Relaxed structures from a DFT study of Fe on Sn's site in SnO (P4/nmm)

They can include metastable forms and reference structures, such as a clean host or a free molecule. Learned potentials proposed many of the starting structures, and made any amorphous part.

A periodic cell (FeO24Sn23, atomic moments summing to 3.9 μB), relaxed in r2SCAN+rVV10:
48
Lattice="7.5891 -3.7946 4.7668 3.7946 7.5891 -4.7668 -3.7946 7.5891 4.7668" pbc="T T T"
Sn 2.866 2.858 -1.14
Sn 2.859 6.67 -1.138
Sn 6.62 6.66 -1.142
Sn 2.851 10.411 -1.142
O 2.867 0.949 0.008
O 8.527 2.85 0.031
O 0.958 2.865 0.001
O 4.749 2.851 0.024
O 10.421 4.746 0.018
O 2.86 4.762 -0.008
O 6.636 4.762 0.003
O 0.96 6.646 0.004
O 4.742 6.656 0.037
O 2.847 8.543 0.044
O 6.633 8.541 0.039
O 0.952 10.437 0.009
O 4.741 10.422 0.024
O 2.859 12.315 -0.001
O 0.953 14.214 0.005
Fe 0.955 0.952 0.55
Sn 4.734 0.95 1.176
Sn 0.96 4.738 1.153
Sn 4.749 4.753 1.165
Sn 8.544 4.757 1.172
Sn 0.943 8.54 1.171
Sn 4.744 8.544 1.2
Sn 0.958 12.345 1.163
Sn 6.624 -0.934 3.628
Sn 2.82 2.813 3.603
Sn 6.648 2.847 3.618
Sn -0.929 6.627 3.625
Sn 2.843 6.647 3.622
Sn 6.638 6.64 3.637
Sn 2.844 10.436 3.635
Sn 6.618 10.422 3.64
O 4.729 2.836 4.74
O 2.838 4.72 4.736
O 4.728 -0.93 4.772
O 6.647 0.957 4.778
O 6.636 4.739 4.778
O 0.958 6.637 4.785
O 4.734 6.636 4.785
O 2.845 8.54 4.789
O 6.634 8.535 4.791
Sn 4.744 0.962 5.927
Sn 0.96 4.734 5.922
Sn 4.729 4.726 5.909
Sn 4.736 8.536 5.939

A periodic cell (FeO24Sn23, charge +2), relaxed in r2SCAN+rVV10 with forces of up to 0.18 eV/Å left:
48
Lattice="7.5891 -3.7946 4.7668 3.7946 7.5891 -4.7668 -3.7946 7.5891 4.7668" pbc="T T T"
Sn 2.881 2.821 -1.098
Sn 6.627 6.639 -1.108
Sn 2.845 6.657 -1.131
Sn 2.844 10.411 -1.132
O 0.936 2.74 0.001
O 8.531 2.841 0.03
O 2.83 4.73 -0.001
O 6.644 4.729 0.042
O 0.938 6.641 0.027
O 4.726 6.633 0.037
O 8.524 6.636 0.048
O 2.848 8.53 0.039
O 6.646 8.535 0.034
O 0.957 10.436 0.044
O 4.728 10.43 0.026
O 2.824 0.954 0.13
O 4.734 2.842 0.058
O 10.444 4.738 0.091
Fe 0.945 0.952 0.504
Sn 4.749 0.961 1.231
Sn 0.952 4.731 1.153
Sn 8.542 4.738 1.194
Sn 4.744 4.753 1.179
Sn 0.95 8.537 1.173
Sn 4.749 8.541 1.188
Sn 0.972 12.358 1.152
Sn 2.833 2.832 3.619
Sn 6.644 2.844 3.632
Sn 6.657 6.638 3.639
Sn 6.604 10.447 3.639
Sn 6.588 -0.972 3.652
Sn -0.9 6.675 3.669
Sn 2.834 6.656 3.664
Sn 2.833 10.427 3.681
O 6.672 0.933 4.769
O 4.751 2.845 4.768
O 2.843 4.747 4.772
O 6.654 4.738 4.775
O -0.947 4.757 4.75
O -2.836 6.748 4.769
O 0.947 6.669 4.839
O 4.755 6.662 4.776
O 2.847 8.542 4.831
O 6.683 8.553 4.777
Sn 4.747 0.967 5.937
Sn 0.958 4.732 5.936
Sn 4.746 4.742 5.929
Sn 4.762 8.536 5.944

A periodic cell (FeO24Sn23, charge +2, atomic moments summing to 2.1 μB), relaxed in r2SCAN+rVV10 with forces of up to 0.13 eV/Å left:
48
Lattice="7.5891 -3.7946 4.7668 3.7946 7.5891 -4.7668 -3.7946 7.5891 4.7668" pbc="T T T"
Sn 2.887 2.895 -1.156
Sn 6.625 6.627 -1.132
Sn 2.837 6.658 -1.133
Sn 2.84 10.407 -1.135
O 2.778 0.954 0.027
O 0.94 2.792 0.011
O 4.716 2.832 0.041
O 8.546 2.859 0.007
O 2.821 4.741 0.009
O 6.632 4.723 0.037
O 4.726 6.629 0.029
O 8.542 6.613 0.019
O 0.942 6.653 0.029
O 2.846 8.529 0.041
O 6.646 8.524 0.02
O 0.956 10.422 0.039
O 4.732 10.424 0.02
Fe 0.942 0.949 0.308
Sn 4.739 0.961 1.214
Sn 8.541 4.738 1.188
Sn 0.947 4.752 1.182
Sn 4.737 4.753 1.187
Sn 0.955 8.538 1.18
Sn 4.747 8.532 1.171
Sn 0.968 12.335 1.173
Sn 6.589 -0.897 3.602
Sn 2.835 2.832 3.612
Sn 6.644 2.859 3.639
Sn -0.884 6.609 3.605
Sn 6.655 6.628 3.642
Sn 2.849 6.672 3.644
Sn 6.588 10.381 3.587
Sn 2.828 10.427 3.656
O 6.702 -2.856 4.769
O 6.665 0.95 4.774
O 4.741 2.845 4.767
O -0.954 4.748 4.755
O 6.653 4.743 4.79
O 2.839 4.757 4.75
O -2.841 6.716 4.765
O 0.939 6.682 4.801
O 4.754 6.665 4.779
O 6.682 8.545 4.771
O 2.857 8.556 4.828
Sn 4.738 0.952 5.928
Sn 0.959 4.733 5.922
Sn 4.738 4.745 5.915
Sn 4.765 8.548 5.942

A periodic cell (FeO24Sn23, charge -2), relaxed in r2SCAN+rVV10 with forces of up to 0.12 eV/Å left:
48
Lattice="7.5891 -3.7946 4.7668 3.7946 7.5891 -4.7668 -3.7946 7.5891 4.7668" pbc="T T T"
Sn 2.828 2.869 -1.156
Sn 6.653 6.637 -1.21
Sn 2.845 6.652 -1.162
Sn 2.858 10.426 -1.165
O 8.557 2.844 0.012
O 0.974 2.875 0.034
O 4.734 2.879 0.013
O 6.669 4.738 0.029
O 2.859 4.769 0.036
O 4.762 6.648 -0.023
O 0.94 6.654 0.037
O 2.848 8.543 0.017
O 0.955 10.456 0.019
O 0.979 14.188 0.015
Fe 0.996 0.941 0.441
Sn 4.653 0.961 1.183
Sn 0.971 4.703 1.204
Sn 4.777 4.766 1.168
Sn 8.619 4.753 1.175
Sn 4.782 8.531 1.157
Sn 0.946 8.553 1.169
Sn 0.982 12.382 1.207
Sn 2.824 2.79 3.516
Sn 6.692 -0.967 3.617
Sn 6.66 2.838 3.625
Sn -0.959 6.628 3.606
Sn 2.82 6.668 3.618
Sn 6.65 6.669 3.639
Sn 2.846 10.444 3.644
Sn 6.672 10.417 3.626
O 2.877 0.92 4.744
O 2.847 4.745 4.709
O -0.917 8.548 4.707
O 6.699 -2.871 4.772
O 4.791 -0.963 4.761
O 6.66 0.944 4.782
O 0.982 2.815 4.757
O 4.751 2.84 4.751
O -0.901 4.729 4.797
O 6.637 4.763 4.773
O 0.951 6.648 4.791
O 4.726 6.662 4.776
O 6.638 8.544 4.829
O 2.825 8.565 4.797
Sn 4.755 0.95 5.919
Sn 0.994 4.729 5.925
Sn 4.707 4.728 5.912
Sn 4.725 8.545 5.962

A periodic cell (FeO24Sn23, charge -2, atomic moments summing to 2 μB), relaxed in r2SCAN+rVV10 with forces of up to 0.20 eV/Å left:
48
Lattice="7.5891 -3.7946 4.7668 3.7946 7.5891 -4.7668 -3.7946 7.5891 4.7668" pbc="T T T"
Sn 2.868 2.878 -1.184
Sn 6.611 6.636 -1.162
Sn 2.825 6.67 -1.145
Sn 2.832 10.432 -1.142
O 0.964 2.804 -0.032
O 4.739 2.857 0.01
O 8.523 2.864 0.007
O 2.839 4.746 0.013
O 6.635 4.747 0.037
O 4.723 6.64 0.042
O 8.537 6.624 0.002
O 6.639 8.517 0.04
O 2.833 8.55 0.042
O 4.748 10.437 0.048
O 0.94 10.465 0.047
O 2.861 12.336 0.043
O 0.946 6.639 0.056
Fe 0.967 0.939 0.324
Sn 4.701 0.955 1.186
Sn 0.952 4.704 1.199
Sn 4.744 4.751 1.196
Sn 8.561 4.753 1.205
Sn 4.741 8.546 1.221
Sn 0.94 8.554 1.219
Sn 0.958 12.395 1.203
Sn 6.61 -0.949 3.598
Sn 2.826 2.805 3.607
Sn 6.651 2.833 3.616
Sn -0.912 6.587 3.579
Sn 2.841 6.643 3.613
Sn 6.64 6.651 3.633
Sn 2.827 10.442 3.613
Sn 6.599 10.415 3.599
O -2.832 6.663 4.717
O -0.953 8.533 4.695
O 6.673 -2.866 4.778
O 6.658 0.927 4.784
O 4.755 2.835 4.783
O 2.867 4.731 4.76
O 6.656 4.75 4.771
O 0.967 6.643 4.779
O 4.745 6.662 4.793
O 2.842 8.555 4.782
O 6.64 8.564 4.797
Sn 4.745 4.74 5.948
Sn 4.755 0.936 5.963
Sn 0.97 4.75 5.973
Sn 4.728 8.567 5.963

A periodic cell (FeO24Sn23, charge -1, atomic moments summing to 3.3 μB), relaxed in r2SCAN+rVV10 with forces of up to 0.13 eV/Å left:
48
Lattice="7.5891 -3.7946 4.7668 3.7946 7.5891 -4.7668 -3.7946 7.5891 4.7668" pbc="T T T"
Sn 2.856 6.67 -1.161
Sn 6.62 6.66 -1.161
Sn 2.849 10.428 -1.158
Sn 2.857 2.846 -1.136
O 2.882 0.949 0.01
O 0.973 2.849 0.026
O 8.512 2.844 0.03
O 4.761 2.864 0.02
O 10.399 4.727 0.005
O 2.864 4.759 0
O 6.643 4.766 -0.002
O 0.966 6.647 0.014
O 4.733 6.657 0.02
O 6.626 8.538 0.035
O 2.84 8.551 0.022
O 4.732 10.432 0.024
O 0.945 10.454 0.006
O 2.85 12.329 0.029
O 0.927 14.215 0.003
Fe 0.944 0.939 0.632
Sn 4.74 0.956 1.172
Sn 0.967 4.729 1.171
Sn 4.754 4.761 1.168
Sn 8.549 4.757 1.179
Sn 0.95 8.55 1.178
Sn 4.741 8.55 1.203
Sn 0.95 12.36 1.186
Sn 6.647 -0.962 3.635
Sn 2.815 2.805 3.599
Sn 6.658 2.836 3.612
Sn -0.945 6.639 3.642
Sn 2.841 6.636 3.604
Sn 6.637 6.648 3.622
Sn 2.842 10.437 3.616
Sn 6.608 10.415 3.624
O 4.742 2.834 4.741
O 2.849 4.71 4.736
O 4.732 -0.928 4.768
O 6.663 0.949 4.78
O 6.648 4.742 4.767
O 0.968 6.636 4.782
O 4.733 6.632 4.777
O 2.843 8.534 4.765
O 6.621 8.535 4.797
Sn 4.752 0.958 5.924
Sn 0.965 4.747 5.93
Sn 4.737 4.73 5.909
Sn 4.729 8.537 5.941

A periodic cell (FeO24Sn23, charge +1, atomic moments summing to 2.9 μB), relaxed in r2SCAN+rVV10 with forces of up to 0.14 eV/Å left:
48
Lattice="7.5891 -3.7946 4.7668 3.7946 7.5891 -4.7668 -3.7946 7.5891 4.7668" pbc="T T T"
Sn 2.898 2.9 -1.167
Sn 6.601 6.636 -1.122
Sn 2.846 6.673 -1.123
Sn 2.846 10.402 -1.128
O 2.785 0.951 -0.011
O 0.954 2.791 0.012
O 4.721 2.83 0.035
O 8.548 2.866 0.012
O 2.828 4.744 0.001
O 6.617 4.737 0.043
O 0.95 6.649 0.031
O 8.533 6.622 0.003
O 6.637 8.524 0.041
O 0.955 10.429 0.04
O 4.739 10.428 0.035
O 4.723 6.637 0.06
O 2.841 8.538 0.065
Fe 0.95 0.948 0.31
Sn 4.736 0.952 1.194
Sn 0.954 4.749 1.171
Sn 4.729 4.747 1.198
Sn 8.536 4.748 1.191
Sn 0.943 8.539 1.198
Sn 4.742 8.54 1.199
Sn 0.964 12.331 1.174
Sn 6.588 -0.898 3.6
Sn 2.826 2.818 3.612
Sn 6.652 2.855 3.629
Sn -0.887 6.598 3.593
Sn 6.657 6.629 3.638
Sn 2.859 6.667 3.628
Sn 6.588 10.387 3.595
Sn 2.833 10.436 3.652
O 2.841 4.745 4.74
O 6.707 -2.848 4.761
O 6.662 0.942 4.775
O 4.739 2.833 4.754
O -0.954 4.745 4.762
O 6.643 4.739 4.784
O -2.835 6.709 4.784
O 0.948 6.672 4.778
O 4.758 6.659 4.781
O 2.859 8.555 4.822
O 6.67 8.552 4.773
Sn 4.738 0.952 5.929
Sn 0.964 4.74 5.919
Sn 4.736 4.736 5.907
Sn 4.759 8.546 5.943

A periodic cell (FeO50Sn49, atomic moments summing to 3.9 μB), relaxed in r2SCAN+rVV10:
100
Lattice="0 -11.3837 4.7668 -7.5891 3.7946 9.5336 -11.3837 3.7946 -4.7668" pbc="T T T"
Sn -12.325 -0.949 -1.152
Sn -8.539 -0.949 -1.152
Sn -12.313 2.861 -1.154
Sn -8.553 2.867 -1.154
O -10.43 -4.731 -0.015
O -12.336 -2.844 0.01
O -8.53 -2.842 0.007
O -4.746 -2.845 0.014
O -10.43 -0.954 0.003
O -2.849 -0.954 0.012
O -6.641 -0.944 0.004
O -12.325 0.959 -0.01
O -8.541 0.962 -0.014
O -4.739 0.953 0.011
O -14.222 2.848 -0.021
O -10.432 2.853 0.02
Fe -10.43 -6.643 0.539
Sn -14.225 0.955 1.142
Sn -6.645 0.96 1.148
Sn -14.236 4.737 1.15
Sn -6.658 -6.642 1.167
Sn -10.432 -2.866 1.158
Sn -2.85 -2.851 1.166
Sn -6.64 -2.84 1.164
Sn -10.433 0.945 1.152
Sn -2.828 0.951 1.165
Sn -4.74 -8.54 3.614
Sn -0.966 -8.522 3.618
Sn -12.316 -4.768 3.612
Sn -8.554 -4.765 3.609
Sn -4.743 -4.744 3.606
Sn -12.332 -0.952 3.607
Sn -8.539 -0.954 3.602
Sn -4.746 -0.951 3.606
Sn -16.13 2.844 3.623
Sn -12.33 2.844 3.615
Sn -8.539 2.845 3.614
O -14.221 -4.756 4.748
O -6.649 -4.75 4.747
O -12.328 -2.862 4.75
O -8.546 -2.86 4.749
O -0.961 -10.435 4.765
O -6.648 -8.53 4.751
O -2.848 -8.532 4.775
O -12.33 -6.644 4.796
O -8.541 -6.64 4.797
O -4.741 -6.636 4.765
O -10.435 -4.756 4.785
O -2.842 -4.739 4.761
O -4.746 -2.847 4.766
O -14.225 -0.955 4.763
O -10.435 -0.954 4.757
O -6.646 -0.956 4.758
O -16.125 0.945 4.773
O -12.331 0.945 4.768
O -8.54 0.945 4.762
O -4.748 0.943 4.765
O -14.225 2.841 4.768
O -10.434 2.842 4.766
O -6.64 2.841 4.761
O -16.118 4.736 4.782
O -12.33 4.739 4.774
O -18.019 6.622 4.753
Sn -6.634 -6.639 5.92
Sn -2.85 -6.631 5.922
Sn -14.222 -2.858 5.91
Sn -6.65 -2.855 5.908
Sn -10.435 -2.848 5.915
Sn -14.225 0.943 5.92
Sn -10.434 0.941 5.916
Sn -6.645 0.941 5.914
Sn -14.221 4.733 5.931
Sn -18.023 4.761 5.931
Sn -10.435 -6.643 5.954
Sn -4.745 -8.543 8.373
Sn -16.104 -4.766 8.383
Sn -12.332 -4.743 8.389
Sn -8.538 -4.745 8.386
Sn -4.742 -4.745 8.38
Sn -12.334 -0.951 8.392
Sn -8.535 -0.95 8.392
Sn -16.105 -0.934 8.379
Sn -12.331 2.848 8.393
Sn -8.555 2.828 8.386
O -8.538 -6.643 9.539
O -4.74 -6.647 9.531
O -14.223 -4.753 9.545
O -10.435 -4.744 9.538
O -6.638 -4.747 9.531
O -16.107 -2.851 9.525
O -12.339 -2.847 9.546
O -8.539 -2.848 9.542
O -10.438 -0.951 9.54
O -14.225 -0.944 9.545
O -6.64 -0.947 9.544
O -8.544 0.944 9.548
Sn -10.434 -6.645 10.692
Sn -6.636 -6.645 10.686
Sn -10.439 -2.848 10.693
Sn -6.639 -2.848 10.691

A periodic cell (FeO24Sn23, net moment 4 μB), relaxed in HSE06 with forces of up to 0.10 eV/Å left:
48
Lattice="7.5891 -3.7946 4.7668 3.7946 7.5891 -4.7668 -3.7946 7.5891 4.7668" pbc="T T T"
Sn 2.867 2.857 -1.135
Sn 2.852 6.662 -1.117
Sn 6.628 6.656 -1.108
Sn 2.843 10.417 -1.11
O 8.525 2.844 0.034
O 0.962 2.877 -0.007
O 4.749 2.857 0.02
O 10.41 4.746 0.008
O 2.867 4.759 -0.008
O 6.638 4.759 0.003
O 0.956 6.644 0.002
O 4.739 6.657 0.038
O 2.845 8.54 0.043
O 6.634 8.544 0.042
O 0.941 10.435 0.008
O 4.743 10.423 0.026
O 0.95 14.204 -0.006
Fe 0.955 0.953 0.542
Sn 0.964 4.736 1.138
Sn 0.956 12.348 1.141
Sn 4.734 0.953 1.153
Sn 4.753 4.753 1.154
Sn 8.546 4.756 1.153
Sn 0.939 8.538 1.159
Sn 4.744 8.546 1.188
Sn 6.629 -0.933 3.637
Sn 2.829 2.821 3.631
Sn 6.646 2.846 3.619
Sn -0.929 6.629 3.637
Sn 2.842 6.644 3.635
Sn 6.63 6.637 3.642
Sn 2.845 10.434 3.65
Sn 6.615 10.419 3.652
O 4.734 2.842 4.746
O 2.842 4.721 4.742
O 4.735 -0.926 4.774
O 6.649 0.96 4.775
O -0.931 4.729 4.768
O 6.632 4.736 4.775
O 0.96 6.636 4.784
O 4.732 6.633 4.788
O -0.916 8.539 4.766
O 2.846 8.536 4.785
O 6.625 8.53 4.79
Sn 4.747 0.966 5.912
Sn 0.963 4.736 5.908
Sn 4.73 4.73 5.908
Sn 4.729 8.532 5.933

A periodic cell (FeO24Sn23, charge +2), relaxed in HSE06:
48
Lattice="7.5891 -3.7946 4.7668 3.7946 7.5891 -4.7668 -3.7946 7.5891 4.7668" pbc="T T T"
Sn 2.873 2.87 -1.102
Sn 2.824 6.634 -1.103
Sn 6.662 6.623 -1.1
Sn 2.828 10.422 -1.111
O 2.84 0.967 0.022
O 0.94 2.817 -0.014
O 8.521 2.83 0.031
O 2.849 4.747 0.038
O 6.664 4.724 0.042
O 10.437 4.73 0
O 4.737 6.634 0.015
O 2.842 8.523 0.031
O 6.653 8.536 0.023
O 4.726 10.415 0.011
O 2.85 12.324 0.009
O 4.74 2.867 0.062
O 8.531 6.631 0.064
O 0.935 6.651 0.055
O 0.949 10.433 0.054
Fe 0.947 0.954 0.356
Sn 4.701 0.961 1.198
Sn 0.944 4.715 1.167
Sn 8.587 4.732 1.172
Sn 4.762 4.764 1.176
Sn 0.96 8.543 1.169
Sn 4.75 8.534 1.155
Sn 0.971 12.363 1.16
Sn 6.605 -0.928 3.647
Sn 2.857 2.846 3.645
Sn 6.621 10.405 3.645
Sn 6.643 2.85 3.68
Sn -0.916 6.632 3.666
Sn 6.648 6.643 3.679
Sn 2.821 6.657 3.688
Sn 2.83 10.427 3.696
O 6.651 0.953 4.794
O 4.755 2.856 4.805
O 2.848 4.75 4.789
O 6.666 4.753 4.806
O 0.936 6.648 4.845
O -2.836 6.67 4.773
O 4.74 6.665 4.795
O 2.835 8.545 4.828
O 6.669 8.535 4.811
Sn 4.739 0.955 5.937
Sn 0.954 4.716 5.932
Sn 4.747 4.753 5.932
Sn 4.744 8.543 5.943

A periodic cell (FeO24Sn23, charge -2), relaxed in HSE06:
48
Lattice="7.5891 -3.7946 4.7668 3.7946 7.5891 -4.7668 -3.7946 7.5891 4.7668" pbc="T T T"
Sn 6.649 6.628 -1.181
Sn 2.862 10.435 -1.162
Sn 2.846 2.894 -1.139
Sn 2.85 6.644 -1.15
O 8.553 2.84 0.027
O 0.966 2.893 -0.015
O 4.741 2.88 0.034
O 4.764 6.644 -0.01
O 0.939 6.652 0.032
O 2.848 8.542 0.004
O 0.956 10.458 0.019
O 0.978 14.17 -0.019
O 6.677 4.738 0.054
O 2.866 4.774 0.064
O 2.896 12.312 0.053
Fe 0.981 0.944 0.379
Sn 4.777 8.538 1.134
Sn 0.954 8.552 1.141
Sn 4.651 0.955 1.159
Sn 0.953 4.697 1.175
Sn 4.774 4.766 1.177
Sn 8.638 4.752 1.164
Sn 0.982 12.385 1.191
Sn 2.834 2.798 3.544
Sn 6.663 -0.958 3.61
Sn 6.649 2.845 3.638
Sn -0.941 6.6 3.618
Sn 2.837 6.658 3.641
Sn 6.653 10.402 3.637
Sn 6.643 6.674 3.665
Sn 2.848 10.451 3.672
O 6.669 -2.871 4.728
O 2.88 0.925 4.739
O 2.859 4.748 4.731
O -0.916 8.543 4.675
O 4.786 -0.962 4.767
O 6.644 0.954 4.768
O 0.987 2.825 4.754
O 4.757 2.848 4.769
O 6.643 4.767 4.775
O 0.961 6.637 4.792
O 4.731 6.658 4.792
O 6.63 8.535 4.847
O 2.83 8.559 4.792
Sn 4.759 0.94 5.91
Sn 0.993 4.73 5.924
Sn 4.716 4.731 5.912
Sn 4.72 8.55 5.957

A periodic cell (FeO24Sn23, charge -1, net moment 3 μB), relaxed in HSE06:
48
Lattice="7.5891 -3.7946 4.7668 3.7946 7.5891 -4.7668 -3.7946 7.5891 4.7668" pbc="T T T"
Sn 2.86 2.866 -1.138
Sn 2.855 6.664 -1.133
Sn 6.612 6.662 -1.138
Sn 2.85 10.428 -1.133
O 8.518 2.849 0.032
O 0.963 2.868 -0.003
O 4.754 2.858 0.022
O 10.405 4.742 0.002
O 2.868 4.758 0.01
O 6.642 4.768 0.007
O 0.961 6.65 0.005
O 4.734 6.653 0.042
O 2.844 8.549 0.033
O 6.629 8.541 0.043
O 0.944 10.445 0.002
O 4.744 10.433 0.034
O 2.864 12.323 0.032
O 0.945 14.198 -0.013
Fe 0.959 0.944 0.589
Sn 4.721 0.943 1.147
Sn 0.958 4.735 1.154
Sn 4.752 4.754 1.17
Sn 8.551 4.766 1.161
Sn 0.944 8.545 1.155
Sn 4.743 8.55 1.196
Sn 0.956 12.351 1.166
Sn 6.629 -0.94 3.627
Sn 2.823 2.812 3.618
Sn 6.647 2.841 3.621
Sn -0.932 6.604 3.62
Sn 2.847 6.635 3.633
Sn 6.627 6.649 3.641
Sn 2.84 10.442 3.643
Sn 6.612 10.417 3.643
O 2.857 4.715 4.749
O -0.908 8.528 4.725
O 4.733 -0.924 4.756
O 6.652 0.956 4.773
O 4.74 2.833 4.75
O 6.641 4.743 4.766
O 0.968 6.621 4.775
O 4.733 6.635 4.796
O 2.843 8.538 4.773
O 6.617 8.537 4.803
Sn 4.751 0.952 5.92
Sn 0.966 4.741 5.928
Sn 4.736 4.726 5.91
Sn 4.727 8.546 5.941

A periodic cell (FeO24Sn23, charge +1, net moment 3 μB), relaxed in HSE06 with forces of up to 0.11 eV/Å left:
48
Lattice="7.5891 -3.7946 4.7668 3.7946 7.5891 -4.7668 -3.7946 7.5891 4.7668" pbc="T T T"
Sn 2.906 2.9 -1.167
Sn 6.606 6.632 -1.1
Sn 2.841 6.668 -1.105
Sn 2.839 10.409 -1.106
O 0.958 2.769 -0.012
O 4.721 2.826 0.02
O 8.553 2.878 0.015
O 2.831 4.736 -0.006
O 0.951 6.642 0.039
O 8.537 6.617 0.004
O 6.638 8.521 0.049
O 0.947 10.435 0.045
O 4.738 10.435 0.042
O 2.836 12.338 0
O 6.619 4.739 0.054
O 4.722 6.638 0.064
O 2.84 8.541 0.066
Fe 0.955 0.952 0.242
Sn 4.737 0.955 1.17
Sn 0.956 4.732 1.155
Sn 4.728 4.744 1.184
Sn 8.539 4.75 1.184
Sn 0.94 8.538 1.186
Sn 4.74 8.541 1.19
Sn 0.956 12.348 1.16
Sn 6.578 -0.898 3.609
Sn 2.834 2.825 3.644
Sn 6.65 2.852 3.647
Sn -0.886 6.589 3.603
Sn 2.864 6.66 3.648
Sn 6.581 10.387 3.608
Sn 6.65 6.629 3.654
Sn 2.84 10.44 3.662
O -1.022 8.54 4.744
O 6.726 -2.841 4.762
O 6.666 0.931 4.77
O 4.741 2.831 4.769
O 2.843 4.745 4.758
O 6.639 4.736 4.783
O -2.838 6.726 4.767
O 0.942 6.672 4.773
O 4.757 6.657 4.791
O 2.86 8.557 4.818
O 6.666 8.559 4.766
Sn 4.741 0.95 5.922
Sn 0.961 4.743 5.913
Sn 4.742 4.739 5.905
Sn 4.757 8.546 5.933

A periodic cell (FeO24Sn23, charge +2, net moment 2 μB), relaxed in HSE06:
48
Lattice="7.5891 -3.7946 4.7668 3.7946 7.5891 -4.7668 -3.7946 7.5891 4.7668" pbc="T T T"
Sn 2.867 2.87 -1.121
Sn 2.823 6.636 -1.118
Sn 6.661 6.623 -1.117
Sn 2.829 10.423 -1.125
O 2.84 0.966 0.003
O 0.936 2.842 -0.021
O 8.521 2.831 0.013
O 4.734 2.86 0.037
O 2.851 4.75 0.018
O 6.664 4.723 0.026
O 0.932 6.648 0.034
O 4.739 6.637 -0.001
O 8.537 6.631 0.049
O 2.839 8.524 0.017
O 0.95 10.432 0.034
O 4.729 10.414 0.005
Fe 0.943 0.951 0.319
Sn 0.958 8.543 1.15
Sn 4.75 8.532 1.136
Sn 0.968 12.375 1.142
Sn 4.699 0.965 1.181
Sn 0.948 4.707 1.152
Sn 8.589 4.731 1.154
Sn 4.762 4.763 1.151
Sn 6.606 -0.924 3.637
Sn 2.852 2.849 3.635
Sn -0.914 6.635 3.643
Sn 6.616 10.405 3.628
Sn 6.638 2.851 3.664
Sn 6.646 6.638 3.662
Sn 2.821 6.657 3.672
Sn 2.829 10.428 3.673
O 6.645 -2.86 4.745
O -2.837 6.654 4.746
O 2.864 0.947 4.776
O 6.644 0.961 4.783
O 4.745 2.864 4.79
O -0.932 4.738 4.759
O 6.661 4.75 4.793
O 2.842 4.755 4.774
O 0.935 6.659 4.824
O 4.731 6.657 4.778
O 2.835 8.546 4.809
O 6.659 8.53 4.788
Sn 4.739 0.96 5.926
Sn 0.955 4.721 5.92
Sn 4.743 4.755 5.922
Sn 4.741 8.54 5.922

A periodic cell (FeO24Sn23, charge +2, net moment 4 μB), relaxed in HSE06:
48
Lattice="7.5891 -3.7946 4.7668 3.7946 7.5891 -4.7668 -3.7946 7.5891 4.7668" pbc="T T T"
Sn 2.872 2.87 -1.116
Sn 2.837 6.64 -1.127
Sn 6.666 6.642 -1.123
Sn 2.838 10.417 -1.132
O 2.895 0.971 0.008
O 0.941 2.895 -0.021
O 4.751 2.879 0.034
O 6.669 4.735 -0.005
O 10.387 4.727 -0.02
O 2.874 4.763 0.015
O 4.753 6.65 -0.001
O 8.53 6.648 0.045
O 0.936 6.652 0.011
O 2.844 8.521 0.017
O 0.949 10.428 0.01
O 4.731 10.402 0.006
O 0.957 14.189 -0.017
Fe 0.942 0.953 0.515
Sn 0.951 4.73 1.138
Sn 8.564 4.733 1.147
Sn 4.777 4.771 1.148
Sn 0.961 8.543 1.141
Sn 0.967 12.352 1.134
Sn 4.722 0.966 1.168
Sn 4.751 8.532 1.153
Sn 6.608 -0.923 3.639
Sn 2.851 2.847 3.64
Sn -0.918 6.635 3.65
Sn 6.632 6.637 3.65
Sn 6.613 10.403 3.63
Sn 6.63 2.854 3.655
Sn 2.813 6.641 3.666
Sn 2.829 10.425 3.656
O -0.923 4.722 4.748
O 2.864 0.958 4.785
O 6.632 0.973 4.778
O 4.742 2.873 4.787
O 2.838 4.742 4.776
O 6.66 4.752 4.791
O 0.937 6.639 4.825
O 4.717 6.646 4.778
O 2.827 8.535 4.788
O 6.639 8.517 4.793
O 4.711 10.408 4.778
Sn 4.741 0.963 5.925
Sn 0.947 4.713 5.917
Sn 4.741 4.752 5.921
Sn 4.729 8.537 5.918

A periodic cell (FeO24Sn23, charge -2, net moment 2 μB), relaxed in HSE06:
48
Lattice="7.5891 -3.7946 4.7668 3.7946 7.5891 -4.7668 -3.7946 7.5891 4.7668" pbc="T T T"
Sn 2.874 2.885 -1.182
Sn 6.617 6.63 -1.128
Sn 2.83 6.668 -1.12
Sn 2.835 10.435 -1.125
O 0.966 2.823 -0.059
O 4.734 2.856 0.023
O 8.529 2.859 0.02
O 2.848 4.742 0.014
O 0.947 6.64 0.05
O 8.553 6.626 0.005
O 6.644 8.52 0.049
O 0.938 10.466 0.039
O 2.862 12.341 0.046
O 6.637 4.745 0.058
O 4.727 6.642 0.053
O 2.837 8.554 0.051
O 4.754 10.438 0.051
Fe 0.967 0.939 0.273
Sn 4.687 0.953 1.168
Sn 0.953 4.703 1.176
Sn 4.742 4.754 1.194
Sn 8.577 4.753 1.189
Sn 4.746 8.548 1.216
Sn 0.937 8.555 1.193
Sn 0.955 12.395 1.188
Sn 6.612 -0.945 3.594
Sn 2.832 2.805 3.629
Sn 6.642 2.838 3.635
Sn -0.913 6.583 3.581
Sn 2.839 6.643 3.635
Sn 6.596 10.406 3.606
Sn 6.631 6.653 3.655
Sn 2.827 10.444 3.65
O 6.666 -2.866 4.749
O -2.835 6.644 4.698
O -0.947 8.534 4.675
O 6.656 0.925 4.775
O 4.752 2.835 4.792
O 2.866 4.732 4.758
O 6.649 4.751 4.774
O 0.959 6.637 4.782
O 4.739 6.66 4.797
O 2.841 8.552 4.792
O 6.629 8.566 4.807
Sn 4.757 0.937 5.946
Sn 4.737 4.742 5.935
Sn 0.969 4.747 5.956
Sn 4.724 8.562 5.955
